Computed values

According to GGA-PBEsol, hexagonal CdTe (-1% uniaxial strain parallel to [0001]) (remark: without LO-TO splitting) has a highest optical phonon frequency at Γ of 147 1/cm. Experiment gives unstrained CdTe (F-43m) a highest zone-centre phonon of 141 cm⁻¹ (Raman scattering).
At the rVV10 level, In2ScSbTe6 (Pm) (remark: without LO-TO splitting) shows a highest optical phonon frequency at Γ of 199 1/cm.
At the MACE-MPA-0+D3(BJ) (machine-learned potential) level, TaLuO4 (Cmc2_1) (remark: without LO-TO splitting) shows a highest optical phonon frequency at Γ of 926 1/cm.
At the PET-OMAD-S (machine-learned potential) level, NaCsTe (P-6m2) (remark: without LO-TO splitting) shows a highest optical phonon frequency at Γ of 185 1/cm.
According to Stillinger-Weber (force field), Cd4SSe3 (Pmn2_1) (pressurized to 1.5 GPa) (remark: without LO-TO splitting) has a highest optical phonon frequency at Γ of 356 1/cm.
At the HSE level, LaY2O4I (P4/mmm) (remark: without LO-TO splitting) shows a highest optical phonon frequency at Γ of 535 1/cm.
At the MACE-MPA-0 (machine-learned potential) level, Sr2SiO4 (I4/mmm) (remark: without LO-TO splitting) shows a highest optical phonon frequency at Γ of 579 1/cm.
At the PET-MAD-S 1.6 (machine-learned potential) level, SnInLa2 (P4/mmm) (remark: without LO-TO splitting) shows a highest optical phonon frequency at Γ of 117 1/cm.
According to r²SCAN, BAl3P3As (Pmm2) (remark: without LO-TO splitting) has a highest optical phonon frequency at Γ of 631 1/cm.
According to BEEF-vdW, TlNaSe2 (R-3m) (remark: without LO-TO splitting) has a highest optical phonon frequency at Γ of 176 1/cm.
At the PET-OMat-S (machine-learned potential) level, Zn2SnCdTe4 (C2/m) (under biaxial strain of +3% in the (010) plane) (remark: without LO-TO splitting) shows a highest optical phonon frequency at Γ of 132 1/cm.
At the GGA-PBEsol level, Al2MoTi2 (Amm2) (remark: without LO-TO splitting) shows a highest optical phonon frequency at Γ of 315 1/cm.
According to r²SCAN, GeSi2 (Imma) (+0.5% uniaxial strain parallel to [010]) (remark: without LO-TO splitting) has a highest optical phonon frequency at Γ of 502 1/cm.
At the MACE-MPA-0 (machine-learned potential) level, Mg3PbTeSSe2 (Cm) (remark: without LO-TO splitting) shows a highest optical phonon frequency at Γ of 281 1/cm.
According to r²SCAN+D3(BJ), Td-WSe2 (Pmn2_1) (remark: without LO-TO splitting) has a highest optical phonon frequency at Γ of 302 1/cm. In the lab, WSe2 (P63/mmc) shows a highest zone-centre phonon of 310 cm⁻¹ (resonant Raman scattering).
According to r²SCAN+D3(BJ), HfMg2S3O (Cm) (remark: without LO-TO splitting) has a highest optical phonon frequency at Γ of 556 1/cm.
At the r²SCAN level, Zn4CdSe4Te (R3m) (under biaxial strain of +1.6% in the (11-20) plane) (remark: without LO-TO splitting) shows a highest optical phonon frequency at Γ of 225 1/cm.
According to PET-OMat-S (machine-learned potential), ZnHg2PbS4 (R3m) (remark: without LO-TO splitting) has a highest optical phonon frequency at Γ of 283 1/cm.
According to MACE-MPA-0 (machine-learned potential), CuMnCo2Sc2Ge4 (C222) (remark: without LO-TO splitting) has a highest optical phonon frequency at Γ of 292 1/cm.
According to GGA-PBEsol, NiTiSi4 (R-3m) (+1.5% uniaxial strain parallel to [11-20]) (remark: without LO-TO splitting) has a highest optical phonon frequency at Γ of 417 1/cm.
At the rVV10 level, RuSeF (P3m1) (in the RuSF lattice) (remark: without LO-TO splitting) shows a highest optical phonon frequency at Γ of 299 1/cm.
At the r²SCAN level, AgNi2Nb (P4/mmm) (remark: without LO-TO splitting) shows a highest optical phonon frequency at Γ of 235 1/cm.
At the HSE level, MgBaPH (P6_3mc) (remark: without LO-TO splitting) shows a highest optical phonon frequency at Γ of 1178 1/cm.
At the r²SCAN level, PtPdPb4 (P4/mmm) (remark: without LO-TO splitting) shows a highest optical phonon frequency at Γ of 117 1/cm.